## VMnFe4 (P-6m2)
MACE-MPA-0 (machine-learned potential) results
average volume per atom: 12.0 A^3/atom

## NiAs-type MnSb (P63/mmc), -1% biaxial strain in the (0001) plane
SevenNet-0 (machine-learned potential) results
E(ε) − E(0): 1.306 meV per atom
avg. in-plane stress (+ = tension): -1.055 GPa

## S<sub>2</sub>W, two-dimensional structure, +3% uniaxial strain along a shortest lattice vector
rSCAN results
E(ε) − E(0): 10.93 meV per atom
uniaxial stress as force per unit width (positive for tension): 3.941 N/m

## Ag<sub>6</sub>InSn (No. 123), +3% biaxial strain in the (001) plane, other dimensions held
GGA-PBE results
remark: doubtful
density of states within about 0.2 eV of the Fermi energy: 0.345 states/eV per atom
E(ε) − E(0): 15.15 meV per atom

## InAlN2 (P3m1)
LDA results
remark: doubtful
average high-frequency dielectric constant: 6.069
orientationally averaged refractive index in the long-wavelength limit: 2.464

## NbP<sub>2</sub>Ta (No. 25)
GGA-PBEsol results
remark: doubtful
density of states within about 0.2 eV of the Fermi energy: 0.098 states/eV per atom

## AlN (No. 225), +3.6% shear strain between [001] and [110]
GW (G0W0 from PBE) results
calculated smallest valence-to-conduction band gap at the same k-point: 6.849 eV
experiment: AlN (F-43m): smallest direct gap = 5.93 eV (film, spectroscopic ellipsometry)

## Cu2TeSe (P-6m2), -2% biaxial strain in the (0001) plane
GGA-PBE results
lattice strain perpendicular to the (0001) planes: 3.001 %

## HfVO4 (Cmmm)
GGA-PBEsol results
density of states within about 0.2 eV of the Fermi energy: 0.594 states/eV per atom
spin polarization around the Fermi energy: 100 %
largest atomic spin magnetic moment: 0.833 Bohr magnetons

## GaInO<sub>3</sub> (No. 194), +0.8% biaxial strain in the (0001) plane
PET-MAD-S 1.6 (machine-learned potential) results
E(ε) − E(0): 1.427 meV per atom
avg. in-plane stress (+ = tension): 2.443 GPa

## chalcopyrite As<sub>2</sub>GeZn (No. 122)
PBE+D3 results
Hill shear modulus: 38.08 GPa
Young's modulus E in the Hill approximation: 96.70 GPa
elastic constant C<sub>11</sub>: 103.8 GPa
elastic constant C<sub>12</sub>: 53.06 GPa
elastic constant C<sub>13</sub>: 53.12 GPa
elastic constant C<sub>33</sub>: 103.7 GPa

## CrN<sub>2</sub>Nb (No. 187)
MACE-MPA-0 (machine-learned potential) results
remark: without LO-TO splitting
highest-frequency Γ mode without LO–TO splitting: 489 cm^-1

## AsGaInP (No. 25)
r²SCAN results
remark: without LO-TO splitting
highest-frequency Γ mode without LO–TO splitting: 324 cm^-1

## CGeSi<sub>2</sub> (No. 156), -3.6% uniaxial strain along [0001]
GGA-PBEsol results
average volume per atom: 14.9 A^3/atom

## AlCoGeN (No. 187), at 1.5 GPa
rev-vdW-DF2 results
average volume per atom: 12.9 A^3/atom

## CuNi<sub>3</sub>Sn<sub>2</sub> (No. 187)
AM05 results
formation energy from the elements: -0.13 eV atom⁻¹

## alpha-cristobalite O<sub>2</sub>Si, -1% uniaxial strain along [001]
GGA-PBEsol results
E(ε) − E(0): 0.436 meV per atom
axial stress under uniaxial loading (tensile positive): -0.415 GPa

## Sn3BiSb5Te12, sheet
r²SCAN results
ionization energy: 5.02 eV

## wurtzite AsGa, -1.5% biaxial strain in the (0001) plane
GGA-PBEsol results
length of lattice vector a: 3.950 Å
c-axis length: 6.653 Å
mass density: 5.344 g/cm3
mean nearest-neighbour distance: 2.437 Å
smallest first-neighbour distance of gallium: 2.437 Å
maximum distance from Ga to its first-shell neighbors: 2.467 Å
experiment: unstrained AsGa (P63mc): a = 3.989, c = 6.564 Å (powder); unstrained AsGa (cubic, F-43m): density = 5307 kg/m³, or 5.307 g/cm³ (single crystal)

## MgSe<sub>2</sub>Zn (No. 74)
PET-OMat-S (machine-learned potential) results
formation energy from the elements: -0.80 eV atom⁻¹

## HfZr3S8 (P-4m2)
GW (G0W0 from PBE) results
calculated energy band gap: 1.50 eV

## alpha-O<sub>4</sub>SnW, -2.4% biaxial strain in the (010) plane
GGA-PBEsol results
calculated smallest valence-to-conduction band gap at the same k-point: 0.598 eV
experiment: unstrained O4SnW (β, P213): optical gap = 2.91 eV (powder, microcubes)

## Mn2CoNi (Pmmm)
GGA-PBE results
net magnetization: 0.00 μB per atom

## BaO<sub>6</sub>SrZr<sub>2</sub> (No. 38)
mBJ results
remark: doubtful
hole conductivity effective mass (directional harmonic mean): 1.592 m₀

## Sr2ZrTiO6 (Amm2), at 8 GPa
GGA-PBEsol results
maximum distance from Sr to its first-shell neighbors: 3.049 Å
ΔV/V<sub>0</sub>: -4.848 %

## AsBrCd<sub>2</sub> (No. 156)
r2SCAN+rVV10 results
remark: doubtful: the cell is unstable against strain in DFT
K<sub>0</sub>: 33 GPa

## zinc-blende InSb (F-43m)
r2SCAN+D3(BJ) results
K<sub>0</sub>: 45 GPa
experiment: bulk modulus = 48 GPa (zincblende, low-temperature limit)

## In<sub>4</sub>S<sub>2</sub>SeTe (No. 156), -1.5% biaxial strain in the (0001) plane
MACE-MPA-0+D3(BJ) (machine-learned potential) results
average volume per atom: 29.2 A^3/atom

## HfN<sub>2</sub>Nb (No. 74), at 5 GPa
GGA-PBEsol results
average volume per atom: 10.7 A^3/atom

## LuAuGe (P63mc), +0.5% uniaxial strain along [0001]
GGA-PBEsol results
average volume per atom: 19.6 A^3/atom
experiment: unstrained LuAuGe (P63mc): volume = 19.68 Å³/atom (diffraction)

## BrMoTe<sub>4</sub>, two-dimensional structure, +2% uniaxial strain in its plane, at right angles to a shortest lattice vector, other dimensions held
GGA-PBEsol results
remark: without LO-TO splitting
highest-frequency Γ mode without LO–TO splitting: 287 cm^-1

## HgMgTe<sub>3</sub>Zn (No. 44), +2% biaxial strain in the (001) plane
GGA-PBEsol results
average volume per atom: 32.2 A^3/atom